Simulation summary

1. scandium orthoniobate in P-4m2: MACE-MPA-0 (machine-learned potential) (remark: without LO-TO splitting) maximum zone-center phonon frequency (no LO-TO splitting) 613 cm-1
2. CsAgPb2I6 in P4/mmm: PET-OMAD-S (machine-learned potential) (remark: without LO-TO splitting) maximum zone-center phonon frequency (no LO-TO splitting) 135 cm-1
3. KSrAl7Ge in P4mm: PET-OMat-S (machine-learned potential) (remark: without LO-TO splitting) maximum zone-center phonon frequency (no LO-TO splitting) 346 cm-1
4. molybdenum(IV) selenide, atomically thin sheet, +1% biaxial strain in its plane: DFT (PBE) (remark: without LO-TO splitting) maximum zone-center phonon frequency (no LO-TO splitting) 341 cm-1
5. rutile nickel difluoride in P4_2/mnm: DFT (PBE) (remark: not the ground state; without LO-TO splitting) maximum zone-center phonon frequency (no LO-TO splitting) 487 cm-1
6. cubic zirconium mononitride: RPBE (remark: without LO-TO splitting) maximum zone-center phonon frequency (no LO-TO splitting) 464 cm-1
7. CoCu in Pmmn: DFT (PBEsol) (remark: without LO-TO splitting) maximum zone-center phonon frequency (no LO-TO splitting) 277 cm-1
8. TiVNbCo9 in P4mm: MACE-MPA-0 (machine-learned potential) (remark: without LO-TO splitting) maximum zone-center phonon frequency (no LO-TO splitting) 280 cm-1
9. GaAl2N2As in P3m1: DFT (PBE) (remark: without LO-TO splitting) maximum zone-center phonon frequency (no LO-TO splitting) 688 cm-1
10. Sn2SSe in P4/mmm, +1.6% uniaxial strain along [100]: DFT (PBEsol) (remark: without LO-TO splitting) maximum zone-center phonon frequency (no LO-TO splitting) 98 cm-1
11. TaW2 in Fmmm, -1.2% biaxial strain in the (001) plane: EAM (force field) (remark: without LO-TO splitting) maximum zone-center phonon frequency (no LO-TO splitting) 200 cm-1
12. PbCaNb2O6 in P4/mmm: SevenNet-0 (machine-learned potential) (remark: without LO-TO splitting) maximum zone-center phonon frequency (no LO-TO splitting) 675 cm-1
13. tetragonal hafnium dioxide, +2% biaxial strain in the (001) plane: DFT (PBEsol) (remark: without LO-TO splitting) maximum zone-center phonon frequency (no LO-TO splitting) 649 cm-1 [observed: unstrained HfO2 (P21/c): highest zone-centre phonon 773 cm⁻¹ (Raman scattering)]
14. TaNb2C3 in Cm: PET-MAD-S 1.6 (machine-learned potential) (remark: without LO-TO splitting) maximum zone-center phonon frequency (no LO-TO splitting) 572 cm-1
15. CoPd3Fe2 in Amm2: EAM (force field) (remark: without LO-TO splitting) maximum zone-center phonon frequency (no LO-TO splitting) 238 cm-1
16. HfZr2Ta5Si4 in Cmm2: MACE-MPA-0 (machine-learned potential) (remark: without LO-TO splitting) maximum zone-center phonon frequency (no LO-TO splitting) 315 cm-1
17. indium(II) selenide, atomically thin sheet, -0.5% biaxial strain in its plane: CHGNet 0.3.0 (machine-learned potential) (remark: without LO-TO splitting) maximum zone-center phonon frequency (no LO-TO splitting) 163 cm-1
18. In2Bi in P6/mmm: PET-OMAD-S (machine-learned potential) (remark: without LO-TO splitting) maximum zone-center phonon frequency (no LO-TO splitting) 107 cm-1
19. titanium mononitride, at 3 GPa: DFT (PBE) (remark: without LO-TO splitting) maximum zone-center phonon frequency (no LO-TO splitting) 518 cm-1
20. B20 cobalt monosilicide in P2_13: PET-OMAD-S (machine-learned potential) (remark: without LO-TO splitting) maximum zone-center phonon frequency (no LO-TO splitting) 434 cm-1 [observed: highest zone-centre phonon 420 cm⁻¹ (single crystal, infrared reflectivity)]
21. GeInSbSe4 in I-4m2: MACE-MPA-0 (machine-learned potential) (remark: without LO-TO splitting) maximum zone-center phonon frequency (no LO-TO splitting) 138 cm-1
22. W3MoO12 in P4mm: PET-OMat-S (machine-learned potential) (remark: without LO-TO splitting) maximum zone-center phonon frequency (no LO-TO splitting) 1013 cm-1
23. Sc2InYN4 in P2/m: PET-MAD-S 1.6 (machine-learned potential) (remark: without LO-TO splitting) maximum zone-center phonon frequency (no LO-TO splitting) 621 cm-1
24. 4H-carborundum, +2.4% uniaxial strain along [1-100], other dimensions held: Vashishta (force field) (remark: without LO-TO splitting) maximum zone-center phonon frequency (no LO-TO splitting) 1015 cm-1 [observed: unstrained SiC (3-layer polytype, F-43m): highest zone-centre phonon 795 cm⁻¹ (Raman)]